[HSE06@PBE] Al7YN8 (P3m1): calculated VBM–CBM gap = 3.76 eV
[HSE06@PBE] gamma-zinc(II) chloride: calculated VBM–CBM gap = 5.24 eV
[DFT-PBEsol] CdZn3S2SeTe (Cm), +0.5% biaxial strain in the (001) plane: calculated VBM–CBM gap = 0.40 eV
[HSE06@PBE] t-elemental selenium, -3.6% biaxial strain in the (10-10) plane, other dimensions held: calculated VBM–CBM gap = 0.81 eV [experimental value: unstrained Se (P3121): band gap = 1.85 eV]
[DFT-PBE] Pb3Sn3Si2 (P3m1), +2% uniaxial strain along [1-100], other dimensions held: calculated VBM–CBM gap = 0.00 eV
[DFT-HSE06] ordered HfSe0.5Te1.5 (P3m1), at 6 GPa: calculated VBM–CBM gap = 0.00 eV
[DFT-PBEsol] PbTiCl3I3, sheet, -0.8% biaxial strain in its plane: calculated VBM–CBM gap = 1.27 eV
[DFT-HSE06] PtS2 (platinum disulphide), sheet: calculated VBM–CBM gap = 2.62 eV
[DFT-r2SCAN] VH2 (vanadium dihydride) (Fm-3m), on the lattice of TiH2: calculated VBM–CBM gap = 0.00 eV
[HSE06@PBE] HfSSe (P3m1): calculated VBM–CBM gap = 1.34 eV
[DFT-PBE] Zn2PdTi (Fm-3m), +2.4% uniaxial strain along [110]: calculated VBM–CBM gap = 0.00 eV
[GW (G0W0 from PBE)] cubic lead titanium oxide (Pm-3m): calculated VBM–CBM gap = 2.83 eV
[HSE06@PBE] α-caesium antimony chloride (P321): calculated VBM–CBM gap = 2.88 eV [experimental value: optical gap = 2.86 eV (single crystal, 295 K, UV-vis absorption edge)]
[PBE+D3(BJ)] SnCdCu2O4 (C2/m), +2% biaxial strain in the (001) plane: calculated VBM–CBM gap = 0.00 eV
[PBE+D3] ZnCdMgO3 (Cm), +3% shear strain between [010] and [001]: calculated VBM–CBM gap = 0.85 eV
[DFT-HSE06] La2MgO4 (I4/mmm): calculated VBM–CBM gap = 3.85 eV